Task: estimate the revPBE result for B2CoFe in Pmn21 ((010) plane strained biaxially by -1%).
Answer: magnetic moment per atom 0.3 μ_B/atom

Q: What does SCAN give for O6RuSnSr2 in P4/mmm (pressurized to 8 GPa) (remark: not the ground state; doubtful)?
A: The magnetic moment per atom is 0.2 μ_B/atom.

Task: estimate the DFT (PBE) result for CoPd in R-3m.
Answer: magnetic moment per atom 1.1 μ_B/atom
As measured, CoPd (phase not stated) has a saturation moment per atom of 1.16 μB.

Q: What does DFT (PBE) give for S7SeVW3 in P3m1 ((0001) plane strained biaxially by -2%)?
A: The magnetic moment per atom is 0.1 μ_B/atom.

Q: What does DFT (PBE) give for Cr4Al13Si4 in F-43m?
A: The magnetic moment per atom is 0.1 μ_B/atom.

Task: estimate the DFT (PBEsol) result for Al2CoNi in P4/mmm.
Answer: magnetic moment per atom 0.1 μ_B/atom

Task: estimate the DFT (PBE) result for Ba2FeO6Ta in P4/mmm ((001) plane strained biaxially by -3%) (remark: not the ground state).
Answer: magnetic moment per atom 0.4 μ_B/atom

Q: What does r2SCAN meta-GGA give for AgF6V in P42nm?
A: The magnetic moment per atom is 0.0 μ_B/atom.

Task: estimate the DFT (PBE) result for a 2D form of Br2Cu.
Answer: magnetic moment per atom 0.0 μ_B/atom

Q: What does DFT (PBEsol) give for AlCo2Mo in Fm-3m?
A: The magnetic moment per atom is 0.6 μ_B/atom.

Q: What does revTPSS give for FeNi in R-3m (on the lattice of FePd)?
A: The magnetic moment per atom is 1.8 μ_B/atom.
Experiment gives unstrained Fe0.5Ni0.5 (alloy, Fm-3m) a saturation moment per atom of 1.65 μB (magnetisation).

Task: estimate the DFT (PBEsol) result for Co2FeNi in P-6m2.
Answer: magnetic moment per atom 1.5 μ_B/atom

Q: What does DFT (PBEsol) give for CaCu5-type LaCo5 in P6/mmm?
A: The magnetic moment per atom is 1.1 μ_B/atom.
Experimentally, it has a saturation moment per atom of 1.18 μB (CaCu5 type, 4.2 K).

Q: What does revTPSS give for CoF4Mg in Cmmm?
A: The magnetic moment per atom is 0.5 μ_B/atom.

Q: What does r2SCAN meta-GGA give for Ni in Fd-3m (remark: doubtful)?
A: The magnetic moment per atom is 0.7 μ_B/atom.
In the lab, Ni (fcc, Fm-3m) shows a saturation moment per atom of 0.61 μB (298 K).

Task: estimate the DFT (PBEsol) result for Ba2MnFeO6 in P4/mmm.
Answer: magnetic moment per atom 0.7 μ_B/atom